rhombohedral SnSiGeC (space group R3m) was studied in LAK (remark: doubtful: it includes the strain energy of another functional's geometry), where its enthalpy of formation equals 0.4 eV/atom.
cubic MgPtAgGa (space group F-43m) was studied in DFT-PBE, where its enthalpy of formation equals -0.3 eV/atom.
Within PW91, NiMgTi2O6 (space group R3) (remark: doubtful: it includes the strain energy of another functional's geometry) is found to have an enthalpy of formation of -2.6 eV/atom.
Cd3S2Se (space group P3m1) was studied in PBE+D3(BJ) (remark: doubtful: it includes the strain energy of another functional's geometry), where its enthalpy of formation equals -0.7 eV/atom.
In the lab, CoGa (Pm-3m) shows a formation enthalpy of -71 kJ/mol (B2). CsCl-type CoGa was studied in DFT-PBEsol, where its enthalpy of formation equals -0.3 eV/atom.
Within DFT-PBE, orthorhombic PdPtGeSi (space group Pmn2_1) is found to have an enthalpy of formation of -0.5 eV/atom.
Within PBE+U, weberite-type Ag2CoGaF7 is found to have an enthalpy of formation of -2.2 eV/atom.
tetragonal InHgO (space group P4/mmm) was studied in DFT (LDA), where its enthalpy of formation equals -0.3 eV/atom.
rhombohedral Mn3SeO6 (space group R3) was studied in DFT-PBEsol (remark: doubtful), where its enthalpy of formation equals -1.3 eV/atom.
Within MACE-MPA-0 (machine-learned potential), orthorhombic Na2In2O3Se (space group Imm2) is found to have an enthalpy of formation of -1.4 eV/atom.
Within DFT-PBE, orthorhombic Ag5CuIn2 (space group Pmm2) (remark: doubtful: it includes the strain energy of another functional's geometry) is found to have an enthalpy of formation of 0.0 eV/atom.
cubic ScGe2TaO6 (space group Fm-3m) was studied in MACE-MPA-0 (machine-learned potential), where its enthalpy of formation equals -2.1 eV/atom.
Within WC, monoclinic Bi2RuAlO6 (space group C2/m) (remark: doubtful: it includes the strain energy of another functional's geometry) is found to have an enthalpy of formation of -1.4 eV/atom.
monoclinic YLuSi2O7 (space group C2) was studied in DFT (r2SCAN), where its enthalpy of formation equals -3.5 eV/atom.
Within DFT-PBE, tetragonal Ba3Nb2SnO9 (space group P4/mmm) (remark: doubtful: it includes the strain energy of another functional's geometry) is found to have an enthalpy of formation of -2.5 eV/atom.
In experiments on Ni3Sn (P63/mmc), the formation enthalpy is -93.8 kJ/mol, or -0.243 eV per atom. Within PET-OMat-S (machine-learned potential), cubic Ni3Sn (space group Fm-3m) is found to have an enthalpy of formation of -0.1 eV/atom.